First-principles data

Ti2HfCN2 (P3m1) by SevenNet-l3i5 (machine-learned potential) → stiffness matrix element C44 157.9 GPa
ScFeRh (Imma) by PBE → cell volume per atom 15.5 Å^3/atom
Ti2N2O (Cmc2_1) by PBEsol → formation energy -1.92 eV atom⁻¹
NaCdSb (P4/nmm) by PET-OMAD-S (machine-learned potential) → cell volume per atom 27.0 Å^3/atom
BaSrTi2O6 (Fm-3m), +0.75% uniaxial strain along [111] by PBEsol → cell volume per atom 12.3 Å^3/atom
SnMoO4 (Cmmm), +1.5% biaxial strain in the (001) plane by LDA → net magnetization 0.29 μ_B/atom
NbWMo3 (Fmm2), +1% isotropic strain within the (001) plane by revPBE (remark: doubtful) → E_strain 4.062 meV atom⁻¹
brookite (TiO2), uniaxial strain ∥ [010]: -0.5% by GFN1-xTB (tight binding) → calculated energy band gap 2.07 eV; vs expt.: unstrained TiO2 (brookite, Pbca): band gap = 3.2 eV (approximate)
NaZnVO4 (Cmcm) by r2SCAN → net magnetization 0.00 μ_B/atom
cubic CsSnI3 by PBEsol → cell volume per atom 45.8 Å^3/atom; vs expt.: CsSnI3 (Pnma): volume = 43.59 Å³/atom (300 K, diffraction)
YSc2AlN4 (Cm), -1.5% isotropic strain within the (100) plane by r2SCAN → cell volume per atom 11.3 Å^3/atom
TiTaMo4 (P2/m), +1.5% biaxial strain in the (001) plane by EAM (force field) → E_strain 8.187 meV atom⁻¹, mean in-plane stress σ∥ (positive = tensile) 5.295 GPa
PbSi5C3Ge3 (P3m1) by rev-vdW-DF2 → cell volume per atom 16.0 Å^3/atom
VTe2, two-dimensional (2D) nanosheet, in-plane εxx = εyy = +3% by PBEsol → net magnetization 0.27 μ_B/atom
Ge3N4 (P31c) by HSE06@PBE → calculated energy band gap 3.68 eV
Cu3AsS4 (P-43m), cell parameters taken from Cu3TaS4 by r2SCAN (remark: doubtful) → density of states N(E) averaged over approximately EF ± 0.2 eV 0.274 states/eV per atom
ordered RuGe0.25Si0.75 (R3) by optB86b-vdW → calculated direct gap Eg,dir 0.299 eV
In2GaAlO6 (P-6m2), -1.5% isotropic strain within the (0001) plane by HSE06@PBE → calculated energy band gap 3.64 eV
NaLaTi2O6 (I-42m), uniaxial strain ∥ [001]: -1.5% by r2SCAN → calculated energy band gap 2.50 eV
Ta2VN3 (P-6) by LDA → lowest optical phonon frequency at Γ (imaginary shown as negative) 153.6 cm⁻¹
MnNiSe2 (P-3m1), at 2.5 GPa by PBEsol → cell volume per atom 15.3 Å^3/atom
SnGe2SiO8 (P2/m) by RPBE (remark: doubtful: it includes the strain energy of another functional's geometry) → formation energy -1.55 eV atom⁻¹
ε-TaN (P-62m), -3% isotropic strain within the (0001) plane by PBEsol → relative change in the (0001) interplanar spacing 1.729 %
CoNi4Si10 (R-3m), uniaxial strain ∥ [0001]: +2% by MACE-MPA-0 (machine-learned potential) → E_strain 2.767 meV atom⁻¹, uniaxial stress (tension positive) 3.237 GPa
AuAlOSe (P4/nmm) by PBEsol → crystal density 8.316 g cm⁻³, mean nearest-neighbor separation 2.224 Å, length of lattice vector a 3.697 Å, unit-cell parameter c 9.317 Å, average distance from the O site to its 3 nearest neighbors 1.959 Å
ordered Ga0.5Al0.5N (P3m1), uniaxial strain ∥ [11-20]: -0.75% by LDA → cell volume per atom 10.7 Å^3/atom
BaSe3 (P-42_1m), +2.25% isotropic strain within the (001) plane by vdW-DF-cx → E_strain 6.897 meV atom⁻¹, mean in-plane stress σ∥ (positive = tensile) 1.784 GPa
ordered In0.5Sc0.5N (P-4m2) by PBEsol → cell volume per atom 14.8 Å^3/atom
MnAl (Pm-3m) by PBEsol → density of states N(E) averaged over approximately EF ± 0.2 eV 1.015 states/eV per atom, Fermi-surface average of vF 2.652 10⁵ m/s, spin polarization P close to the Fermi level -82.97 %, maximum atom-resolved spin moment 1.794 μB; vs expt.: MnAl (τ, P4/mmm): ordered moment = 1.94 μB (for Mn)
GeSiO4 (P321) by BLYP (remark: doubtful) → hole effective mass (harmonic mean over directions) 2.332 m_e
SrCaZrTiO6 (P4/n), uniaxial strain ∥ [110]: +1.2% by PBE → unit-cell parameter c 8.097 Å, crystal density 4.663 g cm⁻³, mean nearest-neighbor separation 2.098 Å, smallest first-neighbour distance of strontium 2.595 Å, longest Sr–X distance (X = first-shell neighbor) 2.828 Å, mean strain normal to the load axis -0.240 %
V6FeGe (Pm-3) by PBE → formation energy -0.24 eV atom⁻¹